Simulation summary

We ran r2SCAN+D3(BJ)-ATM on cubic KNbO3 ([001] axis strained uniaxially by -1%) and found that its computed energy band gap is 1.96 eV. When CrMo2N (P6_3/mmc, no. 194) is calculated with DFT (r2SCAN), the magnetic moment is 0.60 μB per atom. We ran hybrid DFT (HSE06) on C18H19I2FeN6O3S2 (Cc) (remark: doubtful: it includes the strain energy of another functional's geometry) and found that its formation energy from the elements is -0.14 eV atom⁻¹. When Ag3In2Sn2 (I4mm, no. 107) ((001) plane strained biaxially by +1%) is calculated with DFT (PBEsol), the density of states within about 0.2 eV of the Fermi energy is 0.325 states/eV per atom, the energy difference ΔE with respect to the unstrained lattice is 0.263 meV per atom and the average in-plane stress (tensile positive) is 0.265 GPa. When RbCuFeTe2 (I-4m2) is calculated with PBEsol+DMFT (remark: not the ground state), the largest local d moment surviving at long times in the paramagnet is 3.777 Bohr magnetons and the largest equal-time local magnetic moment of any d shell is 3.814 Bohr magnetons. We ran r2SCAN+rVV10 on CrSiO3 (Pmma) (on the lattice of ZnSiO3) and found that its average nearest-neighbour interatomic distance is 1.693 Å and its mean distance d_avg of the 4 nearest atoms from the Cr site is 1.974 Å. When orthorhombic HgO ([010] axis strained uniaxially by -2.4%) is calculated with HSE06+D3(BJ), the energy at which optical absorption first reaches 10 per micrometre is 3.493 eV, the optical reflectivity at a wavelength of 589 nm is 18.22 %, the refractive index at 589 nm is 2.490, the extinction coefficient k at 589 nm is 0.000, the refractive index at 193 nm is 2.188 and the extinction coefficient k at 193 nm is 1.276. Measurements on unstrained HgO (Pnma) find a refractive index of 2.5 (293 K). When Be2S5Zn3 (R3m, no. 160) is calculated with DFT (PBEsol), the computed energy band gap is 2.64 eV. When Rb4In4As3P (P1) is calculated with r2SCAN+SOC, the harmonic average of the effective mass of holes over crystal directions is 0.923 m0. When high quartz (O2Si) ([0001] axis strained uniaxially by -2.4%) is calculated with evGW@r2SCAN, the computed energy band gap is 9.78 eV. Measurements on unstrained O2Si (phase not stated) find a band gap of 9.0 eV (300 K). We ran DFT (r2SCAN) on Au3BiTe4 (C2/m) and found that its lattice constant a is 11.62 Å, its unit cell dimension b is 8.466 Å, its lattice constant c is 4.504 Å, its ρ_calc is 9.829 g/cc, its average nearest-neighbour interatomic distance is 2.805 Å and its lattice angle β of the conventional cell is 91.93 °. When NbS6Sn2 (C2/m, no. 12) ([001] axis strained uniaxially by -3%) is calculated with r2SCAN+D3(BJ), the lattice constant a is 13.47 Å, the unit cell dimension b is 3.563 Å, the lattice constant c is 8.445 Å, the ρ_calc is 4.383 g/cc, the average nearest-neighbour interatomic distance is 2.504 Å and the shortest Nb–neighbor distance in the first coordination shell is 2.468 Å. We ran vdW-DF-C09 on CuGa2Rh4Zn (I4mm, no. 107) (remark: doubtful: it includes the strain energy of another functional's geometry) and found that its relative energy taking the P4/mmm atomic ordering with 100% unlike-species pairs as zero is 17.55 meV per atom. We ran HSE06+D3(BJ) on C6H4BrNO (P2_1, no. 4) (external pressure of 3 GPa) and found that its computed minimum direct band gap is 2.308 eV. When Cu2F12Mg (P-4m2, no. 115) is calculated with r2SCAN+rVV10, the harmonic average of the effective mass of holes over crystal directions is 1.927 m0. When Si (Ia-3, no. 206) is calculated with DFT (PBEsol) (remark: without LO-TO splitting), the top zone-centre optical mode is 457 cm^-1. In experiments on Si (diamond cubic, Fd-3m), the highest zone-centre phonon is 520 cm⁻¹ (single crystal, micro-Raman). We ran DFT (r2SCAN) on BiHInNa (P6_3mc, no. 186) and found that its effective mass of electrons is 0.04 m0. We ran DFT (r2SCAN) on Cs2InSb (P2_1/m, no. 11) ([010] axis strained uniaxially by -0.5%) (remark: doubtful) and found that its effective mass of electrons is 1.02 m0. When B4UW (Cmmm, no. 65) ((001) plane strained biaxially by +1%) is calculated with DFT (PBEsol), the lattice constant a is 7.387 Å, the unit cell dimension b is 9.420 Å, the lattice constant c is 3.569 Å, the ρ_calc is 12.44 g/cc, the average nearest-neighbour interatomic distance is 1.992 Å and the shortest U–neighbor distance in the first coordination shell is 2.650 Å. When Ge4Ir2Pt (R-3m, no. 166) is calculated with HISS, the computed energy band gap is 0.00 eV. When LuMn2B6 (Immm) is calculated with LAK, the magnetic moment is 0.44 μB per atom. We ran PBEsol+D3(BJ) on CdI2-type SiS2 (P-3m1) and found that its G_VRH is 42.86 GPa, its VRH Young's modulus is 103.1 GPa, its elastic tensor component C11 is 223.6 GPa, its elastic tensor component C12 is 46.25 GPa and its elastic tensor component C13 is 13.16 GPa. When Cd3Hg2S5 (Imm2, no. 44) ((001) plane strained biaxially by +0.75%) is calculated with hybrid DFT (HSE06), the lattice constant a is 4.209 Å, the unit cell dimension b is 21.03 Å, the lattice constant c is 5.844 Å, the ρ_calc is 5.770 g/cc, the average nearest-neighbour interatomic distance is 2.558 Å and the shortest S–neighbor distance in the first coordination shell is 2.555 Å. We ran hybrid DFT (HSE06) on As4Mg2SiSn (I-4, no. 82) ((100) plane strained biaxially by -1%) and found that its energy at which optical absorption first reaches 10 per micrometre is 2.678 eV, its optical reflectivity at a wavelength of 589 nm is 29.87 %, its refractive index at 589 nm is 3.409, its extinction coefficient k at 589 nm is 0.073, its refractive index at 193 nm is 1.797 and its extinction coefficient k at 193 nm is 2.388.